Calculated properties

Calculations on SiGe (#44) with r²SCAN (remark: without LO-TO splitting) yield a maximum zone-center phonon frequency (no LO-TO splitting) of 468 cm-1. Experiment gives Si0.5Ge0.5 (diamond-type random alloy, Fd-3m) a highest zone-centre phonon of 490 cm⁻¹ (film, 300 K, Raman scattering).
With WC, we obtain for hawleyite (CdS) a V/N of 24.6 A^3/atom. When CdS (F-43m) is measured, the volume is 24.81 Å³/atom (diffraction).
Calculations on Pb$_2$TlKCl$_6$ (#146) (biaxial ε$_∥$ = +3%, (10-10) plane) with HSE yield a calculated VBM–CBM gap of 3.84 eV.
With HSE, we obtain for Ca$_6$La$_3$SrBa$_2$ (#107) (+3% biaxial strain in (110), no Poisson relaxation) a calculated VBM–CBM gap of 0.00 eV.
Calculations on β-TeO$_3$ with G0W0+BSE yield a BSE refractive index at 589 nm of 2.107.
Calculations on BiIn$_2$ (#194) with MACE-MPA-0 (machine-learned potential) yield a formation energy per atom of 0.00 eV/atom.
Calculations on AuNiPt$_8$ (#83) with PBEsol+SOC (remark: doubtful: it includes the strain energy of another functional's geometry) yield a mixing energy relative to Pt$_4$Au and Pt$_4$Ni in the I4/m structure of 5.346 meV per atom.
Calculations on Zn2CdGe3As6 (C2) with GGA-PBEsol yield a polycrystalline longitudinal elastic wave velocity v$_l$ of 4.434 km/s, a S-wave velocity of the polycrystalline material of 2.398 km/s and a Debye temperature from elastic wave velocities of 279.2 K.